{"compound": "Cd₅S₄Te", "space_group": "#160", "method": "Stillinger-Weber (force field)", "bulk modulus K [GPa]": 58}
{"compound": "CoAl7", "space_group": "Pmmm", "system": "+1% biaxial strain in the (001) plane", "method": "MEAM (force field)", "strain energy [meV per atom]": 1.363, "average in-plane stress (σ_xx + σ_yy)/2 (tensile > 0) [GPa]": 1.425}
{"compound": "CdCuO₂", "space_group": "#156", "system": "+2.4% [0001] uniaxial strain, lateral dimensions fixed", "method": "GGA-PBEsol", "remark": "doubtful", "magnetization M [μB/atom]": 0.17}
{"compound": "HfSi₃O₈", "space_group": "#5", "system": "constrained to the GeSi₃O₈ lattice", "method": "optB88-vdW", "calculated smallest valence-to-conduction band gap at the same k-point [eV]": 5.288}
{"compound": "germanium monosulfide (GeS)", "space_group": "#160", "system": "-1% strain applied along the [0001] axis", "method": "GGA-PBEsol", "strain energy [meV per atom]": 0.340, "uniaxial stress (+ tensile, − compressive) [GPa]": -0.461}
{"compound": "Pb₅CdSe₆", "space_group": "#12", "method": "SevenNet-0 (machine-learned potential)", "remark": "without LO-TO splitting", "highest optical phonon frequency at Γ [1/cm]": 145}
{"compound": "Ga7N6As", "space_group": "R3m", "method": "GFN1-xTB (tight binding)", "lowest zone-centre optic mode frequency (negative when imaginary) [1/cm]": 29.49}
{"compound": "CoPdNi₂", "space_group": "#25", "method": "GGA-PBEsol", "formation energy per atom [eV per atom]": 0.08}
{"compound": "InGaSe₂", "space_group": "#187", "method": "MACE-MPA-0+D3(BJ) (machine-learned potential)", "atomic volume [Å^3/atom]": 27.5}
{"compound": "TiTaRuAl", "space_group": "Pmmm", "method": "GGA-PBE", "remark": "doubtful: it relaxed to a cell whose proportions differ from the given one's by over 8%", "atomic volume [Å^3/atom]": 15.7}
{"compound": "Ge3Sn3N8", "space_group": "R3", "method": "GGA-PBE", "formation energy per atom [eV per atom]": 0.25}
{"compound": "beta-silicon nitride", "system": "initial symmetry P63/m", "observed": "formation enthalpy = -828 kJ/mol (powder, 298.15 K, fluorine combustion calorimetry)", "method": "rSCAN", "remark": "doubtful: it includes the strain energy of another functional's geometry", "formation energy per atom [eV per atom]": -1.34}